Crystal	Space group	Case	experiment	Method	Remark	Result
tetragonal CuMg3O4	P4122	-	-	HSE06	-	wavenumber of the most intense infrared band calculated with HSE06 439 cm^-1; HSE06 IIR of the most intense line 2726 km/mol per formula unit; summed intensity of all IR-active modes per unit volume with the HSE06 hybrid functional 64.27 km/mol per Å³; strongest IR line intensity normalized to the sum of all IR intensities, calculated with HSE06 57 %; HSE06 maximum zone-center phonon frequency without the non-analytical term correction 601 cm^-1
monoclinic ScZr3N3	Cm	-	-	PBEsol	-	formation energy from the elements -1.8 eV per atom
rhombohedral Sr4SnO6	R-3c	-	-	a thermal average over PBEsol's bands (fitted to HSE06's)	-	electron conductivity effective mass (HSE06) 0.369 m_e
orthorhombic Ge2As3P	Pmm2	temperature: 900, bands: hse06, carriers: holes, doping: 19	-	AMSET without the carriers' screening of phonons (r²SCAN's bands fitted to HSE06's, with spin-orbit coupling)	-	p-type Seebeck coefficient S (10¹⁹ cm⁻³, 900 K, AMSET) 494 μV K⁻¹; p-type PF_max (AMSET, 900 K) 38.4 μW/(cm K²); maximum p-type power factor along the best axis at 900 K from AMSET 62.6 μW/(cm K²); AMSET p-type PF_best/PF_worst at 900 K and the optimal doping for the best axis 3.6; p-type zT_max at 900 K for an assumed κ_lat 1.95
NaCl-type LaP	-	-	-	HSE06	-	total magnetic moment per atom 0.0 Bohr magnetons per atom
monoclinic KHI2	P21/m	-	-	r²SCANh	without LO-TO splitting	top zone-centre optical mode 1388 cm^-1
rhombohedral MgAlAsSe	R3m	-	-	HSE06	-	formation energy from the elements -1.0 eV per atom
orthorhombic FeNbO4	P212121	-	FeNbO4 (phase not stated): band gap 2.05 eV (indirect, photoelectrolysis quantum efficiency)	r²SCAN+U	-	calculated VBM–CBM gap 2.6 eV
monoclinic Sc3TaO7	C2/m	(001) surface plane	-	r2SCAN	-	surface energy σ 1.0 J m-2
cinnabar HgTe	P3121	-	HgTe (F-43m): volume 33.50 Å³/atom (diffraction)	r2SCAN	-	volume 33 A^3/atom
tetragonal Hg2ZnAu2Te4	I-42m	-	-	r²SCAN+rVV10	-	theoretical density 8.01 g/cc; cohesion energy 2.41 eV per atom
YIn11N12	Pmc21	-	-	HSE06	-	electron Fermi-surface complexity factor calculated with the HSE06 hybrid functional 0.9; HSE06 electron effective mass along the lightest direction 0.11 m_e; HSE06 electron effective mass along the heaviest direction 0.15 m_e; HSE06 minimum direct CB1–CB2 splitting near the CBM 0.91 eV; assured electron Fermi-surface complexity factor Nv*K* at the HSE06 level 0.9; assured m*_DOS,e (HSE06) 0.12 m_e
rock-salt LaO	Fm-3m	-	-	r²SCAN, with independent particles	-	imaginary part of the film's refractive index at 248 nm 0.23; Re(ñ) of the film at 248 nm 1.54
ScSbO4	I41md	-	-	DD-r²SCANH with spin-orbit coupling	-	calculated VBM–CBM gap 4.1 eV
Y2S3	R-3c	-	-	r²SCAN+rVV10	-	bulk elastic modulus 78 GPa
orthorhombic La2RuN3	Immm	(110) surface plane	-	r²SCAN+rVV10	-	surface energy σ 1.4 J m-2
tetragonal MgCu4Sb2	P4/mmm	-	-	r2SCAN	-	vF (rms) 6.02 10⁵ m/s; ωp,a 2.92 eV; ωp (E ∥ b) 2.92 eV; Drude plasma frequency for E ∥ c 3.05 eV
tetragonal Y2InSi2	P4/mbm	(110) surface plane	-	r2SCAN	-	WF 3.5 eV
hexagonal Cu3ScGa2O6	P63/mcm	-	-	r²SCAN+U	-	volume 12 A^3/atom
perovskite NaSbO3	Pnma	temperature: 300, bands: hse06, carriers: electrons, doping: 19	-	perturbation theory (r²SCAN)	-	electronic dielectric constant supplied to AMSET 3.9
Li12Mg5Al12	I-43m	-	-	r2SCAN	-	formation energy from the elements -0.1 eV per atom
tetragonal La3Ti2Ge4N11	P4bm	-	-	r²SCAN, on the structure from HSE06	-	high-frequency dielectric constant calculated with r2SCAN 6.01
tetragonal WGe2	I4/mmm	-	-	Eliashberg theory (on r²SCAN's linear response, with PBEsol's spin-orbit correction)	-	electronic heat capacity coefficient calculated with r2SCAN, after any correction for spin-orbit interaction 1.47 mJ/(mol K²); anisotropic Migdal–Eliashberg critical temperature Tc (r²SCAN, SOC-corrected where applicable) 0.0 K; λep 0.20; r2SCAN-based isotropic Migdal–Eliashberg critical temperature corrected for spin-orbit interaction where applicable 0.0 K; λep⟨(ħω)²⟩ in r²SCAN, including any correction for spin–orbit coupling 74 meV²; ω_log 17.3 meV
trigonal CaMg2Sb2	P-3m1	-	density 3.95 g/cm³ (Al2CaSi2 type, direct density measurement)	HSE06	-	calculated minimum direct band gap 2.05 eV; bandgap calculated with spin–orbit coupling (SOC) 1.15 eV; theoretical density 3.88 g/cc; E_hull (compound itself excluded from the hull) -95 meV atom⁻¹